Simulation summary

## trigonal Co2GaGeSb (space group No. 156)
r²SCAN results
formation energy: 0.07 eV per atom

## hexagonal BaZnSi (space group No. 187)
r²SCAN results
formation energy: -0.47 eV per atom

## tetragonal Sc2P3N7 (space group No. 113)
r²SCAN results
formation energy: -1.22 eV per atom

## tetragonal Zr2In5Te2 (space group No. 139), non-spin-polarized
r²SCAN+rVV10 results
formation energy: -0.41 eV per atom

## spinel CoCr2O4 (space group Fd-3m)
r²SCAN+U results
formation energy: -2.13 eV per atom
measured: formation enthalpy -1430 kJ/mol (298 K, thermochemical tables)

## trigonal Na3Ge3TaSi2O14 (space group No. 150)
r²SCAN results
formation energy: -2.38 eV per atom

## V3GaSi5 (space group P3121)
r²SCAN results
formation energy: -0.40 eV per atom

## tetragonal W5ReSi (space group No. 129)
r²SCAN results
formation energy: -0.08 eV per atom

## B2 rhodium aluminide
r²SCAN results
formation energy: -1.17 eV per atom
measured: formation enthalpy -212.7 kJ/mol (powder, direct synthesis calorimetry)

## monoclinic MgHf5N6 (space group No. 12)
r²SCAN results
formation energy: -1.87 eV per atom

## NiRhBi4 (space group Cm)
r²SCAN+rVV10 results
formation energy: -0.08 eV per atom

## tetragonal Ra3Ti2O7 (space group No. 139), non-spin-polarized
r²SCAN results
formation energy: -3.20 eV per atom

## monoclinic In5O5(OH)Cl4 (space group No. 11)
optB86b-vdW results
formation energy: -1.50 eV per atom

## orthorhombic Cu2ThTi2O7 (space group No. 58)
HSE results
formation energy: -2.69 eV per atom

## orthorhombic HfTeS (space group No. 62)
r²SCAN results
formation energy: -1.17 eV per atom

## BaV10O17 (space group C2/c)
r²SCAN+U results
formation energy: -2.61 eV per atom

## Ca3Al2Ge3O12 (space group Ia-3d)
r²SCAN results
formation energy: -2.78 eV per atom

## monoclinic CsTi9N12 (space group No. 12)
r²SCAN results
formation energy: -1.60 eV per atom

## rhombohedral CaGa2Sb2 (space group No. 166)
r²SCAN results
formation energy: -0.56 eV per atom

## cubic Sc3Au3Sb4 (space group No. 220)
r²SCAN results
formation energy: -0.68 eV per atom

## triclinic Na2AgAl13Te20 (space group No. 1)
r²SCAN results
formation energy: -0.60 eV per atom

## CaCoPt4AuSn (space group P4/mmm)
r²SCAN results
formation energy: -0.45 eV per atom

## β′-europium molybdate
r²SCAN+U results
formation energy: -2.41 eV per atom

## Ta4WCN4 (space group C2)
r²SCAN results
formation energy: -1.07 eV per atom